lanthanum oxyiodide (space group P4/nmm); r2SCAN meta-GGA; shear elastic modulus 17 GPa; Young's modulus E 41 GPa
BiPtO (space group P4/nmm), (112) surface; r2SCAN+rVV10; surface energy γ 0.56 J m-2
magnesium acetylide (space group P42/mnm); a fit to the RPA's screening (on r2SCAN's bands); screening wavenumber 1.33 Å⁻¹
TlCrO4Cl (space group P4/n); r2SCAN+U; total magnetic moment per atom 0.00 μ_B/atom
Sr5Bi3O (space group I4/mcm), (100) surface; r2SCAN meta-GGA; adsorption energy of the undissociated NH3 molecule with the r²SCAN meta-GGA -0.88 eV
Cs3BiO (20-1) surface (space group Cm); r2SCAN+rVV10 (remark: may be polar); surface energy γ 0.27 J m-2
Ba31O30(OH)Br (space group P1); r2SCAN meta-GGA; shear elastic modulus 30 GPa; Young's modulus E 79 GPa
NbTeBr (401) surface (space group C2/m); r2SCAN+D4; surface energy γ 0.20 J m-2
TiVSb4 (110) surface (space group P4/mcc), slab: large; r2SCAN meta-GGA; energy of hydrogen adsorption with the regularized-restored SCAN (r²SCAN) functional -0.49 eV; energy of nitrogen adsorption with the regularized-restored SCAN (r²SCAN) functional -1.01 eV; r2SCAN adsorption energy of H relative to that of N 0.52 eV
Cu2Mn3(AsO4)3 (space group C2/c); r2SCAN+U; calculated lowest direct bandgap 0.69 eV
Zn3BeTe4 (space group P-43m), (100) surface; r2SCAN+rVV10; surface energy γ 0.63 J m-2
La31SnO32Se8S16 (space group Cm); r2SCAN meta-GGA; ΔEf -3.07 eV per atom
Sr5Ti7O19 (space group Pmma); r2SCAN+U; ΔEf -3.37 eV per atom
NaLi5Mg2V8B18F2 (space group P3m1); r2SCAN meta-GGA; ΔEf -0.88 eV per atom
InBrF2 (space group C2221); G₀W₀@r2SCAN; calculated electronic energy gap Eg in the G0W0 approximation 4.13 eV
Cs6CaV2O8Te (space group P-3m1); r2SCAN meta-GGA; total magnetic moment per atom 0.00 μ_B/atom
YCuS2 (space group Pnma); HSE06 hybrid DFT; calculated energy band gap 2.64 eV
Ca(BF4)2 (space group P4/nnc); a hybrid's calculation of manganese's light (HSE06 ΔSCF on r2SCAN+U's structure, scaled to measurement); Mn²⁺ photoluminescence (PL) energy 2.7 eV
MnFe4Co6Si (space group Immm); r2SCAN meta-GGA; mass per unit volume 8.06 g/cm^3; energy relative to competing phases 17 meV atom⁻¹; atomisation energy per atom 4.87 eV per atom; electronic DOS g(EF) 0.20 per eV per atom
V8GaSi7As8 (space group P-4m2); r2SCAN meta-GGA; total magnetic moment per atom 0.00 μ_B/atom
KSc27As24Te6 (space group P31m); r2SCAN+rVV10; surface energy weighted by Wulff facet area fractions 0.45 J m-2; Wulff area fraction of the main facet family 60 %; flatness of the minimum-surface-energy crystal shape 3.66; elongation of the Wulff polyhedron 1; E_f of a 5 nm nanoparticle -1.420 eV per atom
Y20Zr9N32 (space group R32); HSE06 hybrid DFT; calculated lowest direct bandgap 1.56 eV; mass per unit volume 5.81 g/cm^3; energy relative to competing phases 34 meV atom⁻¹
PtCd3 (space group Pm-3m); r2SCAN meta-GGA; mass per unit volume 11.95 g/cm^3; energy relative to competing phases 74 meV atom⁻¹; atomisation energy per atom 2.45 eV per atom; electronic DOS g(EF) 0.29 per eV per atom
Ti3Si (space group P42/n); r2SCAN meta-GGA; shear elastic modulus 72 GPa; Young's modulus E 182 GPa
CsLaCo2Ni2Ge4 (space group P-4m2); r2SCAN meta-GGA; total magnetic moment per atom 0.00 μ_B/atom
Cu2SiO3 (space group P212121); the study of doping limits (r2SCAN, against HSE06's band edges); n-type Fermi-level pinning position below the conduction band edge 1.43 eV; p-type doping limit above the VBM -0.17 eV
SrSc3S4 (space group R-3m); r2SCAN meta-GGA; ΔEf -2.15 eV per atom
Ca3Y2GeS4 (010) surface (space group Cm); r2SCAN meta-GGA; surface energy γ 0.61 J m-2
Ta3SeI4Br3 (space group P63mc), interstitial H; the study of a defect (r2SCAN+rVV10, against HSE06's band edges); defect formation energy for a midgap Fermi level, minimized over the allowed atomic chemical potentials 1.10 eV; defect formation energy of interstitial hydrogen in the +1 charge state for EF at the top of the valence band 0.65 eV
Sm2Zr2O5SeS (space group I4mm); r2SCAN meta-GGA; ion-clamped dielectric constant (r²SCAN) 5.19
Nb4SbO8(PO4)3 (space group P-4); rev-vdW-DF2; ΔEf -2.40 eV per atom
Fe2MnSn (space group P4/mmm); r2SCAN meta-GGA; total magnetic moment per atom 2.12 μ_B/atom [experimental value: Fe2MnSn (P63/mmc): saturation moment per atom 1.468 μB (polycrystal, 10 K)]